Simulation summary

Formula & Space group & System & Method & Remark & Result & experimental value \\
\hline
RuPt3 & Cmmm, #65 & - & TPSS & - & density of states within about 0.2 eV of the Fermi energy 1.551 states/eV per atom; Fermi-surface average of v_F 3.062 10⁵ m/s & - \\
Al4BiSb3 & I4mm & - & r2SCAN+D3(BJ) & - & density of states within about 0.2 eV of the Fermi energy 0.136 states/eV per atom & - \\
D03 triiron silicide & - & -2.4% axial strain along [001] at fixed cross-section & LDA+SOC & - & density of states within about 0.2 eV of the Fermi energy 1.060 states/eV per atom; largest local magnetic moment (spin contribution) 2.378 μ_B; maximum on-site orbital magnetic moment (absolute value) 0.051 μ_B & unstrained Fe3Si (Fm-3m): ordered moment = 1.2 μB (for Fe) \\
TaMo2 & Cmcm & - & LDA & - & density of states within about 0.2 eV of the Fermi energy 0.473 states/eV per atom & - \\
Ti2Al & Immm, #71 & - & HSE06 & - & density of states within about 0.2 eV of the Fermi energy 0.318 states/eV per atom; Fermi-surface average of v_F 4.440 10⁵ m/s & - \\
Ta2Ti2CN & Imm2, #44 & - & HSE12s & - & density of states within about 0.2 eV of the Fermi energy 0.366 states/eV per atom & - \\
Nb2TiMo & Fm-3m, #225 & using the Nb2WMo cell parameters & MS0 & - & density of states within about 0.2 eV of the Fermi energy 1.423 states/eV per atom; Fermi-surface average of v_F 4.567 10⁵ m/s & - \\
SrMg2AuGa & I4mm & - & HSE06 & - & density of states within about 0.2 eV of the Fermi energy 0.547 states/eV per atom & - \\
LaCu4In2 & I4/mmm, #139 & using the LaPd4In2 cell parameters & HSE06 & - & density of states within about 0.2 eV of the Fermi energy 0.292 states/eV per atom & - \\
YIrP2 & I-4m2 & - & r2SCAN & - & density of states within about 0.2 eV of the Fermi energy 0.444 states/eV per atom; Fermi-surface average of v_F 4.747 10⁵ m/s & - \\
Ca2AuCuP2 & P-6m2, #187 & - & LAK & - & density of states within about 0.2 eV of the Fermi energy 0.144 states/eV per atom & - \\
Ta3Nb3Ir2 & Pmm2, #25 & - & LDA & - & density of states within about 0.2 eV of the Fermi energy 0.580 states/eV per atom & - \\
Sc3Sb2S & P-3m1, #164 & - & OFR2 & - & density of states within about 0.2 eV of the Fermi energy 0.336 states/eV per atom & - \\
In2Al2N3As & Pm & - & SOGGA & - & density of states within about 0.2 eV of the Fermi energy 0.123 states/eV per atom & - \\
AgGe & Cmcm, #63 & - & r2SCAN+D3(BJ)-ATM & - & density of states within about 0.2 eV of the Fermi energy 0.334 states/eV per atom & - \\
RhAl5 & P4/mmm & - & HSE06 & - & density of states within about 0.2 eV of the Fermi energy 0.307 states/eV per atom & - \\
HfTaNb2Ge2 & I4mm & - & HSE06 & - & density of states within about 0.2 eV of the Fermi energy 0.300 states/eV per atom; Hill shear modulus 65.74 GPa; isotropic Young's modulus in the Voigt–Reuss–Hill (VRH) scheme 175.7 GPa; elastic constant C11 221.2 GPa; elastic constant C12 179.0 GPa; elastic constant C13 114.2 GPa & - \\
Ba3Ca & Fm-3m, #225 & - & HSE03 & - & density of states within about 0.2 eV of the Fermi energy 1.494 states/eV per atom; Fermi-surface average of v_F 2.056 10⁵ m/s & - \\
L12 MnNi3 & Pm-3m & - & WC & - & density of states within about 0.2 eV of the Fermi energy 1.098 states/eV per atom; Fermi-surface average of v_F 2.261 10⁵ m/s; spin polarisation in the vicinity of the Fermi level 10.23 %; largest local magnetic moment (spin contribution) 3.101 μ_B & ordered moment = 3.5 μB (for Mn, roughly) \\
Zr2PdP3 & P-4m2, #115 & - & HSE06 & - & density of states within about 0.2 eV of the Fermi energy 0.248 states/eV per atom & - \\
HfNi4 & I4/m, #87 & - & HSE06 & - & density of states within about 0.2 eV of the Fermi energy 0.660 states/eV per atom; Hill shear modulus 48.12 GPa; isotropic Young's modulus in the Voigt–Reuss–Hill (VRH) scheme 133.0 GPa; elastic constant C11 252.5 GPa; elastic constant C12 141.3 GPa; elastic constant C13 167.3 GPa & - \\
Sn2SiC & P3m1, #156 & -1% uniaxial deformation along [0001] & LDA & - & density of states within about 0.2 eV of the Fermi energy 0.174 states/eV per atom & - \\
TiMoSb & I4mm, #107 & - & PBEsol & - & density of states within about 0.2 eV of the Fermi energy 0.890 states/eV per atom; Fermi-surface average of v_F 3.565 10⁵ m/s; Hill shear modulus 75.68 GPa; isotropic Young's modulus in the Voigt–Reuss–Hill (VRH) scheme 197.4 GPa; elastic constant C11 250.6 GPa; elastic constant C12 120.4 GPa & - \\
HfZrN & P3m1, #156 & - & LDA & - & density of states within about 0.2 eV of the Fermi energy 0.942 states/eV per atom; Fermi-surface average of v_F 2.679 10⁵ m/s & - \\
orthorhombic ruthenium diboride & - & (100) biaxial strain, ε = +1% & r2SCAN+SOC & - & density of states within about 0.2 eV of the Fermi energy 0.185 states/eV per atom; strain energy 3.671 meV/atom; average of the two in-plane principal stresses (tension taken as positive) 6.621 GPa & - \\
Ti2Se & P6_3/mmc, #194 & - & OFR2 & - & density of states within about 0.2 eV of the Fermi energy 0.652 states/eV per atom & - \\
Ca3In2Al & Cmmm, #65 & - & r2SCAN & - & density of states within about 0.2 eV of the Fermi energy 0.398 states/eV per atom; unscreened plasma energy averaged over polarisation directions 6.018 eV; direction-averaged ρλ 13.06 10⁻¹⁶ Ω m² & - \\
ZnTaF6 & P312, #149 & - & PBEsol & doubtful: a missing or small moment may come from starting with too little spin, or none & density of states within about 0.2 eV of the Fermi energy 1.139 states/eV per atom & - \\
HfTiMoAu & P4mm & - & WC & doubtful & density of states within about 0.2 eV of the Fermi energy 0.775 states/eV per atom & - \\
InZrAg & P6_3/mmc, #194 & - & BLYP & - & density of states within about 0.2 eV of the Fermi energy 0.842 states/eV per atom & - \\
CrFe2Pd2 & I4/mmm, #139 & at a pressure of 3 GPa & LDA & doubtful: the result may owe much to the strain of another method's geometry & density of states within about 0.2 eV of the Fermi energy 1.174 states/eV per atom; spin polarisation in the vicinity of the Fermi level -13.78 %; largest local magnetic moment (spin contribution) 2.296 μ_B & - \\
Ni5Cu & P4/mmm & on the lattice of Ni5Ag & rVV10+SOC & - & density of states within about 0.2 eV of the Fermi energy 1.569 states/eV per atom; largest local magnetic moment (spin contribution) 0.675 μ_B; maximum on-site orbital magnetic moment (absolute value) 0.056 μ_B & - \\